Computed values

r2SCAN+rVV10 gives CuNb2S4 (space group P3m1) a computed energy gap of 0.00 eV.
HSE06 predicts that BaAgTeF (space group P4/nmm) has a computed energy gap of 2.52 eV.
GW (G0W0 from HSE06) gives MgGeAs2 (space group I-42d) a computed energy gap of 1.85 eV.
HSE06 gives LiSnF5 (space group C2/c) a computed energy gap of 6.89 eV.
When As2Te2Se (amorphous) is measured, the optical gap is 0.83 eV (298 K, glass; edge at 15% transmission, 0.178 cm thick (absorption about 8 cm-1), optical transmission). HSE06 predicts that As2Te2Se (space group P21/c) has a computed energy gap of 1.70 eV.
HSE06 predicts that Sr2PtH6 (space group Cmce) has a computed energy gap of 2.05 eV.
Experimentally, In2Ge2O7 (C2/m) has a band gap of 4.43 eV. r2SCANh gives thortveitite-type In2Ge2O7 (space group C2/m) a computed energy gap of 3.72 eV.
r2SCAN gives VCoIr (space group P63/mmc) a computed energy gap of 0.00 eV.
HSE06 gives Li4B2O5 (space group C2/c) a computed energy gap of 6.78 eV.
HSE06 predicts that GeSiSe3 (space group C2/m) has a computed energy gap of 1.42 eV.
HSE06 gives calcite-type VBO3 (space group R-3c) a computed energy gap of 2.81 eV.
As measured, Cu2V2O7 (C2/c) has a band gap of 2.22 eV (powder, diffuse reflectance). r2SCAN gives beta-Cu2V2O7 (space group C2/c) a computed energy gap of 1.37 eV.
HSE06 gives SrBrCl (space group Pnma) a computed energy gap of 6.14 eV.
HSE06 gives Eu2MgH6 (space group P-3m1) a computed energy gap of 1.79 eV.
r2SCAN gives GaSiO3 (space group P-31m) a computed energy gap of 4.58 eV.
HSE06 gives CaHoV2O6 (space group Pc) (remark: 4f levels left out) a computed energy gap of 2.00 eV.
Experiment gives SiC (F-43m) a band gap of 2.2 eV (3C, 298 K). HSE06 gives 3C-SiC (space group F-43m) a computed energy gap of 2.23 eV.
HSE06 predicts that ThPd3 (space group Pm-3m) has a computed energy gap of 0.00 eV.
HSE06 gives BaMgO2 (space group P3121) a computed energy gap of 4.71 eV.
r2SCAN gives Li3Al2 (space group R-3m) a computed energy gap of 0.00 eV.
HSE06 predicts that Ge3Te2Se (space group P-3m1) has a computed energy gap of 0.42 eV.
Measurements on Tl2Te3 (C2/c) find a band gap of 0.7 eV (single crystal, conductivity and Hall effect). HSE06 gives Tl2Te3 (space group C2/c) a computed energy gap of 1.10 eV.
r2SCAN predicts that CaNiC2 (space group Amm2) has a computed energy gap of 0.00 eV.
HSE06 predicts that Ag2MgGeTe4 (space group I-42m) has a computed energy gap of 0.78 eV.
r2SCAN gives Re2C (space group P63/mmc) a computed energy gap of 0.00 eV.
r2SCAN gives CoPd4 (space group I4/mmm) a computed energy gap of 0.00 eV.
r2SCAN predicts that Th2AsON (space group P3m1) has a computed energy gap of 1.18 eV.
HSE06 predicts that Ba2SrY2Cu2PtO10 (space group C2/m) has a computed energy gap of 3.55 eV.
HSE06 predicts that Mg2Si2AsP3 (space group C2) has a computed energy gap of 1.93 eV.
HSE06 predicts that Li8Bi2Te (space group Immm) has a computed energy gap of 1.12 eV.
In the lab, CuScS2 (P3m1) shows a band gap of 2.05 eV (powder, diffuse reflection spectroscopy). HSE06 predicts that CuScS2 (space group P3m1) has a computed energy gap of 1.86 eV.
HSE06 gives Sc2GeSe (space group R-3m) a computed energy gap of 0.00 eV.